Fe1 Mo1 Si1 (F-43m) by hybrid DFT (HSE06) -> calculated minimum vertical gap between the valence and conduction bands 0.97 eV, calculated electronic band gap E_g with SOC included 0.29 eV
Ca2 O5 Y2 (P6_3mc) by hybrid DFT (HSE06) -> calculated minimum vertical gap between the valence and conduction bands 5.68 eV
ordered BeTe0.75Se0.25 (I-42m) by hybrid DFT (HSE06) -> calculated minimum vertical gap between the valence and conduction bands 2.74 eV, calculated electronic band gap E_g with SOC included 2.45 eV
I1 Sb1 Zn2 (I-42d) by r2SCAN+rVV10 -> calculated minimum vertical gap between the valence and conduction bands 1.69 eV
mercury tungstate (Pbcn) by hybrid DFT (HSE06) -> calculated minimum vertical gap between the valence and conduction bands 3.62 eV
Ba2 O9 Sr1 Ti3 (P-1) by hybrid DFT (HSE06) -> calculated minimum vertical gap between the valence and conduction bands 5.73 eV, calculated electronic band gap E_g with SOC included 5.73 eV, ρ 3.92 g/cm3, energy relative to competing phases 48 meV per atom
germanium dioxide (Pbcn) by hybrid DFT (HSE06) -> calculated minimum vertical gap between the valence and conduction bands 4.13 eV, calculated electronic band gap E_g with SOC included 4.10 eV [experiment: GeO2 (rutile, P42/mnm): band gap = 4.68 eV (10 K, optical absorption), band gap = 4.6 eV (single crystal, spectroscopic ellipsometry)]
Na2Zn3O4 (C2/c) by hybrid DFT (HSE06) -> calculated minimum vertical gap between the valence and conduction bands 2.85 eV
Ag2 O2 S1 (P2_13) by hybrid DFT (HSE06) -> calculated minimum vertical gap between the valence and conduction bands 2.06 eV
gallium vanadate (R-3) by hybrid DFT (HSE06) -> calculated minimum vertical gap between the valence and conduction bands 4.45 eV, calculated electronic band gap E_g with SOC included 4.43 eV
O4 Pt1 Sr2 (Pbam) by hybrid DFT (HSE06) -> calculated minimum vertical gap between the valence and conduction bands 2.72 eV, calculated electronic band gap E_g with SOC included 2.54 eV
As6 Na2 Si7 (C2/m) by hybrid DFT (HSE06) -> calculated minimum vertical gap between the valence and conduction bands 1.46 eV
Ge2 Li3 S8 Y7 (P-1) by hybrid DFT (HSE06) -> calculated minimum vertical gap between the valence and conduction bands 0.72 eV, calculated electronic band gap E_g with SOC included 0.28 eV
Al(IO3)3 (P63) by hybrid DFT (HSE06) -> calculated minimum vertical gap between the valence and conduction bands 5.04 eV, calculated electronic band gap E_g with SOC included 4.85 eV
Gd2TiO5 (Pnma) by hybrid DFT (HSE06) -> calculated minimum vertical gap between the valence and conduction bands 5.25 eV, calculated electronic band gap E_g with SOC included 5.13 eV
SrBe(PO4)(OH) (P21/c) by hybrid DFT (HSE06) -> calculated minimum vertical gap between the valence and conduction bands 7.58 eV, ρ 3.49 g/cm3